Simulation summary

crystal  symmetry  case  theory  remark  result  measured
GeSi2O6  C2  Al substituting for Ge, 1 in 4  HSE06+D3(BJ)  -  theoretical widest band gap in the vicinity of the Fermi level 5.850 eV; theoretical HOMO-LUMO gap 0.623 eV; net spin magnetic moment per cell 1 Bohr magnetons; largest atomic spin magnetic moment 0.255 Bohr magnetons  -
MgCd3Zn2Te6  P3m1  neutral Zn vacancy (site 2 of 2), 36-atom cell  PBE+D3  doubtful: the moment doesn't fit the electron count, so bands are partly filled on this k-mesh  theoretical widest band gap in the vicinity of the Fermi level 0.964 eV; theoretical HOMO-LUMO gap 0.000 eV  -
ZnMgO2  P-4m2  neutral O monovacancy (VO), 32-site supercell  HSE06@PBE  -  theoretical widest band gap in the vicinity of the Fermi level 3.029 eV; theoretical HOMO-LUMO gap 3.029 eV  ZnMgO2 (alloy, P63mc): band gap 4.5 eV (film)
SnSi7C8  Cm  N-for-C substitution (NC) (site 5 of 8), 6.25% N doping  PBEsol  -  theoretical widest band gap in the vicinity of the Fermi level 1.101 eV; theoretical HOMO-LUMO gap 0.000 eV  -